Simulation summary

In the lab, undoped ScN (rock salt, Fm-3m) shows a band gap of 1.2 eV (ARPES). We ran HSE06 on La substituting for Sc in rock-salt ScN (Fm-3m) (1 in 16) and found that its computed largest eigenvalue gap in the neighborhood of the Fermi level is 0.913 eV and its computed energy gap between occupied and unoccupied states is 0.913 eV.
When the point defect In_{Zn} in PtSrZn (No. 194) (1 out of 8) is calculated with vdW-DF2 (remark: doubtful: it includes the strain energy of another functional's geometry), the energy of substitution is 0.54 eV.
We ran HSE06 on the (110) surface of CoFe₂Pd₃ (No. 123) (film 11.2 angstroms in thickness) and found that its net magnetization is 1.63 μ_B/atom.
We ran HSE06 on the (100) surface of HgMg₂Te₅Zn₂ (No. 44) (film 4.4 angstroms in thickness) and found that its surface energy σ is 0.21 J m⁻².
When the point defect La_{Ca} in CaP₂Pd₄ (No. 136) (doped with 25% lanthanum) is calculated with HSE06, the DOS within ~0.4 eV of EF is 0.336 states/eV per atom.
We ran MS-PBEl on Nb₂Ru (No. 164) and found that its DOS within ~0.2 eV of EF is 0.439 states/eV per atom.
When Ba4MnCuSi6 (Fmm2) is calculated with LDA (remark: not the ground state), the net magnetization is 0.31 μ_B/atom.
We ran v2-sregTM on the neutral point defect Kᵢ in InKO₈W₂ (No. 164) (36-atom supercell) (remark: doubtful: the moment doesn't fit the electron count, so bands are partly filled on this k-mesh) and found that its total spin moment per cell is 0.864 Bohr magnetons and its largest on-site spin moment is 0.079 Bohr magnetons.
We ran r²SCAN on the (110) surface of La4YGa5 (P4/mmm) (10.3 Å film) and found that its average nearest-neighbour interatomic distance is 3.148 Å, its film thickness t from the outermost nuclear positions is 8.316 Å and its closest atom–atom distance is 3.030 Å.
When the (100) surface of YAsO (Imm2) (5.9 Å film) is calculated with r²SCAN (remark: doubtful: the cell's symmetry or starting geometry may have kept it from a lower structure), the DOS within ~0.2 eV of EF is 0.263 states/eV per atom.
We ran r²SCAN on the point defect Ni_{Ga} (site 1 of 2) in Ga₂Mg₃N₈Si₃ (No. 81) (1 out of 4) and found that its total spin moment per cell is 3 Bohr magnetons and its largest on-site spin moment is 1.746 Bohr magnetons.
When BaGePRh₂ (No. 107) is calculated with PBEsol, the volume per atom is 20.1 Å³/atom.
We ran r²SCAN on the neutral point defect v_{O} (4-fold site) in KO₃Tc (No. 11) (30-atom supercell, referenced to the pure elements) and found that its E_f is 3.17 eV.
We ran rev-vdW-DF2 on the neutral point defect W_{Nb} in MoNb₂Se₈W (No. 187) (36-atom supercell, referenced to the pure elements) (remark: doubtful: it includes the strain energy of another functional's geometry) and found that its E_f is 0.89 eV.
When the (010) surface of CP₂Sc₄ (No. 55) (film 15.5 angstroms in thickness) is calculated with r²SCAN, the surface energy σ is 1.70 J m⁻².
We ran vdW-DF3-opt2 on the (110) surface of AlIrLiNb (No. 216) (film 10.8 angstroms in thickness) and found that its work function is 3.86 eV.